We ran r²SCAN on cubic K3AlF6 (remark: without LO-TO splitting) and found that its highest Γ-point phonon frequency is 597 cm-1.

When KCu2GaS3 in Ama2, orthorhombic is calculated with r²SCAN (remark: without LO-TO splitting), the highest Γ-point phonon frequency is 411 cm-1.

We ran r²SCAN on SrTiSiO5 in C2/c, monoclinic (remark: without LO-TO splitting) and found that its highest Γ-point phonon frequency is 966 cm-1.

We ran r2SCAN+rVV10 on BaSb2O6 in P-31m, trigonal (remark: without LO-TO splitting) and found that its highest Γ-point phonon frequency is 665 cm-1.

We ran r²SCAN on Na3Ga3S4 in C2/m, monoclinic (remark: without LO-TO splitting) and found that its highest Γ-point phonon frequency is 360 cm-1.

When ordered PbBr0.5Cl1.5 in R3m, rhombohedral is calculated with r2SCAN+rVV10 (remark: without LO-TO splitting), the highest Γ-point phonon frequency is 176 cm-1.

When Ca3Sc2Si3O12 in Ia-3d is calculated with r²SCAN (remark: without LO-TO splitting), the highest Γ-point phonon frequency is 994 cm-1.

When Cs2Na3(CN2)2(N3) in Cm, monoclinic is calculated with r²SCAN (remark: without LO-TO splitting), the highest Γ-point phonon frequency is 2140 cm-1.

We ran r²SCAN on scheelite-type NaTcO4 in I41/a, tetragonal (remark: without LO-TO splitting) and found that its highest Γ-point phonon frequency is 942 cm-1.

We ran r²SCAN on wurtzite MgSe in P63mc, hexagonal (remark: without LO-TO splitting) and found that its highest Γ-point phonon frequency is 296 cm-1.

We ran r²SCAN on VO2F in P1, triclinic (remark: without LO-TO splitting) and found that its highest Γ-point phonon frequency is 1048 cm-1.

We ran r2SCAN+rVV10 on LiPO3 in P64 (remark: without LO-TO splitting) and found that its highest Γ-point phonon frequency is 1312 cm-1.

When Ti3O2S4 in C2/m is calculated with r²SCAN (remark: without LO-TO splitting), the highest Γ-point phonon frequency is 872 cm-1.

We ran r²SCAN on Nd14Ti15O39S12 in Pmm2, orthorhombic (remark: without LO-TO splitting) and found that its highest Γ-point phonon frequency is 1032 cm-1.

When Cs2OsO4F2 in Cmc21, orthorhombic is calculated with r²SCAN (remark: without LO-TO splitting), the highest Γ-point phonon frequency is 932 cm-1.

We ran r2SCAN+rVV10 on RbLiPb2Te3 in R3m, rhombohedral (remark: without LO-TO splitting) and found that its highest Γ-point phonon frequency is 340 cm-1.

When chalcopyrite LiAlTe2 is calculated with r2SCAN+rVV10 (remark: without LO-TO splitting), the highest Γ-point phonon frequency is 343 cm-1.

When AgC4N3 in Fdd2, orthorhombic is calculated with r²SCAN (remark: without LO-TO splitting), the highest Γ-point phonon frequency is 2303 cm-1.

When ordered K0.5Na0.5AlS2 in I-4, tetragonal is calculated with r2SCAN+rVV10 (remark: without LO-TO splitting), the highest Γ-point phonon frequency is 460 cm-1.

We ran r²SCAN on BiAuO2 in P21/m, monoclinic (remark: without LO-TO splitting) and found that its highest Γ-point phonon frequency is 611 cm-1.

We ran r2SCAN+rVV10 on CaZnPCl in P63mc, hexagonal (remark: without LO-TO splitting) and found that its highest Γ-point phonon frequency is 316 cm-1.

We ran r2SCAN+rVV10 on Bi4O7 in P212121 (remark: without LO-TO splitting) and found that its highest Γ-point phonon frequency is 657 cm-1.

As measured, NaSr2IO6 (P21/c) has a highest zone-centre phonon of 722 cm⁻¹ (powder, Raman). We ran r2SCAN+rVV10 on NaSr2IO6 in R-3, rhombohedral (remark: without LO-TO splitting) and found that its highest Γ-point phonon frequency is 742 cm-1.

We ran r²SCAN on Y6TeO12 in R-3 (remark: without LO-TO splitting) and found that its highest Γ-point phonon frequency is 702 cm-1.